{"compound": "monoclinic Ca4SbNbS8", "space_group": "C2/m, No. 12", "method": "PBEsol", "mean density of states in a window of roughly ±0.4 eV centred on E_F [states/eV per atom]": 0.213}
{"compound": "rhombohedral BiSbSe3", "space_group": "R3m, No. 160", "method": "PET-OMat-S+D3(BJ) (machine-learned potential)", "lowest zone-center optical phonon frequency (negative if imaginary) [cm⁻¹]": 47.78}
{"compound": "orthorhombic IrP4", "space_group": "Immm, No. 71", "method": "PET-OMat-S (machine-learned potential)", "remark": "doubtful: it includes the strain energy of another functional's geometry", "formation enthalpy [eV per atom]": 0.1}
{"compound": "hexagonal Sn6SiO8", "space_group": "P6_3mc, No. 186", "system": "-2.4% biaxial (0001) strain at constant perpendicular cell length", "method": "SevenNet-l3i5 (machine-learned potential)", "strain energy [meV/atom]": 6.160, "mean in-plane stress (negative in compression) [GPa]": -2.294}
{"compound": "LiInS2", "space_group": "Pna21", "system": "+2.25% shear strain between [100] and [010]", "lab value": "unstrained LiInS2 (orthorhombic, Pna21): band gap 3.57 eV (direct)", "method": "LDA", "theoretical band-gap energy [eV]": 1.9}
{"compound": "trigonal InBP2", "space_group": "P3m1, No. 156", "method": "PBEsol", "a-axis length [Å]": 3.601, "c-axis lattice parameter [Å]": 6.316, "crystallographic density D_x [g/cm^3]": 4.392, "average nearest-neighbor distance [Å]": 2.124}
{"compound": "SnHfSe2Te2", "system": "atomically thin sheet, fixed HfTiSe2Te2 cell", "method": "HSE03", "remark": "doubtful: this k-mesh is coarse for a metal", "work function Φ [eV]": 5.2}
{"compound": "tetragonal SnTiCaSrO6", "space_group": "I-4, No. 82", "method": "PBEsol", "remark": "doubtful", "harmonic average of the effective mass of holes over crystal directions [mₑ]": 2.182}
{"compound": "rock-salt barium selenide", "system": "at 1 GPa", "lab value": "BaSe (Fm-3m) at ambient pressure: volume 35.94 Å³/atom (diffraction)", "method": "AM05", "atomic volume [Å3/atom]": 35}
{"compound": "1T-tin diselenide", "space_group": "P-3m1, No. 164", "lab value": "band gap 1.0 eV (1T layered hexagonal (trigonal), optical absorption)", "method": "GW (G₀W₀@PBE)", "theoretical band-gap energy [eV]": 0.7}
{"compound": "tetragonal HfSr2SiO6", "space_group": "P4/mmm, No. 123", "system": "at 5 GPa", "method": "r2SCAN", "remark": "doubtful", "harmonic average of the effective mass of holes over crystal directions [mₑ]": 1.291}
{"compound": "Ag3Cl2Br", "space_group": "P-6m2", "method": "revPBE+D3(BJ)", "atomic volume [Å3/atom]": 22}